At the PBEsol level, a neutral barium vacancy in Ba₃N [P3̄1m, trigonal] (24-site supercell) shows a density of states within about 0.4 eV of the Fermi level of 0.821 states/eV per atom.

At the LDA level, TiSn₃S₄Te₂Se₂ [Cm, monoclinic] shows a density of states within about 0.4 eV of the Fermi level of 0.311 states/eV per atom and an energy of mixing from TiSn3S4Te4 and TiSn3S4Se4 in the R3m structure of -8.218 meV/atom.

According to PBEsol, chalcopyrite InGaP₂ has a lattice constant a of 5.663 Å, a lattice constant c of 11.23 Å, a density of 4.544 g/cm³, a mean distance to the nearest neighbour of 2.405 Å and a shortest distance between two atoms of 2.362 Å.

At the r2SCAN level, a (001) slab of hafnium carbide (≈12 Å thick, Hf → Zr substitution at the outermost Hf sites) shows a theoretical band gap of 0.00 eV.

At the MACE-MPA-0 (machine-learned potential) level, a neutral Cd interstitial in wurtzite CdTe [P63mc] (36-atom cell, Cd-rich) shows a defect formation energy of 1.26 eV.

At the SevenNet-0+D3(BJ) (machine-learned potential) level, LaGdPt₂Bi₂ [P4̄m2, tetragonal] shows a volume of 26.1 Å³/atom.

According to PBE, the (112̄0) surface plane of HfZr [P6̄m2, hexagonal] (d_slab = 6.3 Å) (remark: doubtful) has a density of states within about 0.2 eV of the Fermi level of 1.064 states/eV per atom.

According to PBE, a (100) slab of cobalt monophosphide (≈8 Å thick, P → B substitution at the outermost P sites) has a density of states within about 0.2 eV of the Fermi level of 0.615 states/eV per atom.

According to LDA+SOC, an ultrathin sheet of WSSe [R3m, rhombohedral] (4 layers thick) (remark: doubtful) has a work function of 5.89 eV.

At the HSE06@PBE level, an ultrathin sheet of Sn₃SSe₅ shows a theoretical band gap of 1.60 eV.

At the r2SCAN+rVV10 level, SnPbSi₃Ge₅ [P1, triclinic] (remark: doubtful: it includes the strain energy of another functional's geometry) shows an energy of formation of 0.09 eV/atom.

According to r2SCAN, an ultrathin sheet of tantalum diselenide [P6₃/mmc, hexagonal] (1L) has a density of states within about 0.2 eV of the Fermi level of 0.771 states/eV per atom.

According to r2SCAN, the (112̄0) surface plane of InGaAsSb [R3m, rhombohedral] (d_slab = 8.8 Å) has a surface energy of 0.37 J/m2.

According to r2SCAN, the (100) surface plane of CoNiSi₄ [Pmmn, orthorhombic] (d_slab = 5.6 Å) has a work function of 5.00 eV.

Experimentally, GeSe (Pnma) has a band gap of 1.26 eV (nanostructure, 4 layers, diffuse reflectance). At the RPBE level, an ultrathin sheet of α-germanium selenide (1L) shows a theoretical band gap of 1.15 eV.

According to PBEsol, Cr substituting for Mn (next to 4 Fe and 4 Mn) in Mn3Fe3Co2 [P-4m2] (1 in 12) (remark: doubtful) has a substitution energy of -0.21 eV.